Calculated properties

Within DFT (PBEsol), trigonal AlCoNi (P3m1) is found to have a lattice constant a of 2.605 Å, a lattice constant c of 12.03 Å, a density of 6.796 g/cm³ and a mean distance to the nearest neighbour of 2.429 Å.
Within r2SCAN meta-GGA, hexagonal CrSb2Zr6 (P-62m) is found to have a lattice constant a of 7.787 Å, a lattice constant c of 3.691 Å, a density of 7.220 g/cm³, a mean distance to the nearest neighbour of 2.838 Å, a shortest distance from Cr to its first shell of neighbours of 2.624 Å and a longest distance from Cr to its first shell of neighbours of 2.624 Å.
monoclinic NbS3Te3W2 (Cm) (+1.2% equibiaxial strain in (100)) was studied in r2SCAN+D3(BJ), where its lattice constant a equals 13.59 Å, its lattice constant b equals 3.457 Å, its lattice constant c equals 10.58 Å, its density equals 7.570 g/cm³, its mean distance to the nearest neighbour equals 2.504 Å and its shortest distance from S to its first shell of neighbours equals 2.380 Å.
orthorhombic ordered Ba0.25Sr0.75O2 (Fmmm) (uniaxially strained by -1% along [001]) was studied in HSE06 hybrid DFT, where its lattice constant a equals 8.577 Å, its lattice constant b equals 8.980 Å, its lattice constant c equals 9.903 Å, its density equals 4.600 g/cm³, its mean distance to the nearest neighbour equals 1.846 Å and its shortest distance from Sr to its first shell of neighbours equals 2.521 Å.
tetragonal Cd5OS4 (I-4m2) was studied in r2SCAN meta-GGA, where its lattice constant a equals 4.100 Å, its lattice constant c equals 27.73 Å, its density equals 5.032 g/cm³ and its mean distance to the nearest neighbour equals 2.453 Å.
Within r2SCAN meta-GGA, HfV2WO10 (P4) (at 2.5 GPa) is found to have a lattice constant a of 6.680 Å, a lattice constant c of 3.968 Å, a density of 5.854 g/cm³, a mean distance to the nearest neighbour of 1.748 Å, a shortest distance from W to its first shell of neighbours of 1.757 Å and a longest distance from W to its first shell of neighbours of 1.907 Å.
Experiment gives unstrained O2Ti (anatase, I41/amd) a = 3.782, c = 9.502 Å and a density of 3.894 g/cm³ (298 K, X-ray density from lattice parameters). Within DFT (PBEsol), anatase O2Ti (-1% equibiaxial strain in (001)) is found to have a lattice constant a of 3.736 Å, a lattice constant c of 9.717 Å, a density of 3.912 g/cm³, a mean distance to the nearest neighbour of 1.917 Å, a shortest distance from Ti to its first shell of neighbours of 1.917 Å and a longest distance from Ti to its first shell of neighbours of 1.996 Å.
Measurements on IrU (P21/c) find b = 10.59 Å (on the paper's own axes). monoclinic IrU (P2_1/c) (uniaxially strained by +4.5% along [010]) was studied in DFT (PBEsol), where its lattice constant a equals 5.498 Å, its lattice constant b equals 10.71 Å, its lattice constant c equals 5.454 Å, its density equals 18.00 g/cm³, its mean distance to the nearest neighbour equals 2.746 Å and its shortest distance from U to its first shell of neighbours equals 2.732 Å.
tetragonal AgCu2Se4Sn (I-42m) was studied in r2SCAN meta-GGA, where its lattice constant a equals 5.794 Å, its lattice constant c equals 11.39 Å, its density equals 5.818 g/cm³ and its mean distance to the nearest neighbour equals 2.451 Å.
Within r2SCAN meta-GGA, Ir2Pt3 (R-3m) is found to have a lattice constant a of 2.760 Å, a lattice constant c of 33.92 Å, a density of 21.59 g/cm³ and a mean distance to the nearest neighbour of 2.721 Å.
In the lab, unstrained CuInTe2 (chalcopyrite, I-42d) shows a density of 6 g/cm³. orthorhombic CuInTe2 (Pmn2_1) (+1.5% equibiaxial strain in (001)) was studied in r2SCAN meta-GGA, where its lattice constant a equals 4.492 Å, its lattice constant b equals 9.004 Å, its lattice constant c equals 6.095 Å, its density equals 5.840 g/cm³, its mean distance to the nearest neighbour equals 2.647 Å and its shortest distance from Cu to its first shell of neighbours equals 2.587 Å.
Within r2SCAN+D3(BJ), tetragonal CHN (I4mm) (remark: doubtful) is found to have a lattice constant a of 4.245 Å.